Calculated properties

Fe2(HPO3)3 [P63/m] by r2SCAN+U → highest mode slope 14.0 cm-1/GPa, highest mode Gruneisen parameter 0.12, least Gruneisen parameter of modes from 50 cm-1 -1.3, bulk modulus 22 GPa
ErBi$_{2}$O$_{4}$I [P4/mmm], electrons in the conduction band by r2SCAN+SOC → Seebeck coefficient at 600 K (doping 1e+18 per cm³) -420 μV/K, Seebeck coefficient at 600 K (doping 1e+19 per cm³) -229 μV/K, Seebeck coefficient at 600 K (doping 1e+20 per cm³) -79 μV/K
CsSmS2 [R-3m], holes by HSE06 → Seebeck coefficient at 300 K (doping 1e+18 per cm³) 574 μV/K, Seebeck coefficient at 300 K (doping 1e+19 per cm³) 377 μV/K, Seebeck coefficient at 300 K (doping 1e+20 per cm³) 191 μV/K, Seebeck coefficient at 300 K (doping 1e+21 per cm³) 80 μV/K
CaV$_{2}$O$_{5}$ [Pmmn] by PBEsol+U (remark: without LO-TO splitting) → highest zone-center phonon frequency 929 cm⁻¹ [experiment: highest zone-centre phonon = 956 cm⁻¹ (unpolarized infrared reflectivity)]